{"compound": "Sr2CdSb2", "space_group": "Cmc21", "method": "DFT-HSE06", "calculated minimum direct band gap [eV]": 1.274}
{"compound": "PdSe2Br2Cl4", "space_group": "P-1", "system": "at a pressure of 4 GPa", "method": "HSE06+D3", "calculated minimum direct band gap [eV]": 2.877}
{"compound": "Ag4KCsRb2S4", "space_group": "C2/m", "system": "under biaxial strain of +1% in the (100) plane", "method": "DFT-HSE06", "calculated minimum direct band gap [eV]": 1.348, "E(ε) − E(0) [meV per atom]": 1.699, "⟨σ∥⟩ (tension positive) [GPa]": 0.966}
{"compound": "BeCN2", "space_group": "I-4m2", "system": "at a pressure of 5 GPa", "method": "GW (G₀W₀@HSE06)", "calculated minimum direct band gap [eV]": 6.829}
{"compound": "ZnMgS2", "space_group": "R3m", "system": "-4.5% biaxial strain parallel to (0001), zero out-of-plane strain", "method": "DSH", "calculated minimum direct band gap [eV]": 4.716}
{"compound": "SrHfO3 (strontium hafnate)", "space_group": "Cmcm", "system": "+3% biaxial strain parallel to (010), zero out-of-plane strain", "expt.": "SrHfO3 (Pnma): band gap 6.1 eV (film, spectroscopic ellipsometry)", "method": "DFT-HSE06", "calculated minimum direct band gap [eV]": 5.370}
{"compound": "In3BP4", "space_group": "Amm2", "method": "DFT-HSE06", "calculated minimum direct band gap [eV]": 0.729}
{"compound": "WPbSrO6", "space_group": "P312", "method": "DFT-HSE06", "calculated minimum direct band gap [eV]": 2.885}
{"compound": "zinc-blende silicon carbide", "expt.": "smallest direct gap 6.0 eV (3C, 298 K)", "method": "HSEsol", "calculated minimum direct band gap [eV]": 5.687}
{"compound": "Sc2AgRbS4", "space_group": "P-6m2", "method": "DSH", "calculated minimum direct band gap [eV]": 3.962}
{"compound": "Ag3AuTeSe", "space_group": "R3", "method": "DFT (LDA)", "remark": "doubtful: the gap is so narrow that the bands may be crossed or inverted", "calculated minimum direct band gap [eV]": 0.456}
{"compound": "In2AgPS2", "space_group": "I-4m2", "method": "DFT-HSE06", "calculated minimum direct band gap [eV]": 1.199}
{"compound": "InScO3", "space_group": "P63/mmc", "method": "DFT-HSE06", "calculated minimum direct band gap [eV]": 3.945}
{"compound": "AlGa3P4", "space_group": "Cm", "method": "DFT-PBEsol", "calculated minimum direct band gap [eV]": 0.857}
{"compound": "TiAuAgCs2S4", "space_group": "C222", "system": "at a pressure of 2 GPa", "method": "HISS+SOC", "calculated minimum direct band gap [eV]": 2.990}
{"compound": "Rb4I3BrF4", "space_group": "Amm2", "system": "+1.5% uniaxial strain along [001]", "method": "DFT-PBEsol", "calculated minimum direct band gap [eV]": 1.649}